First-principles data

[WC] InB3N4 (Imm2) (remark: doubtful: it includes the strain energy of another functional's geometry): formation energy from the elements = -0.29 eV/atom
[PET-OMat-S (machine-learned potential)] alpha-vanadium pentoxide, +0.5% (100) biaxial strain (remark: doubtful: it relaxed to a cell whose proportions differ from the given one's by over 8%): volume per atom = 14.3 A^3/atom; vs observed: unstrained V2O5 (Pmmn): volume = 12.65 Å³/atom (diffraction)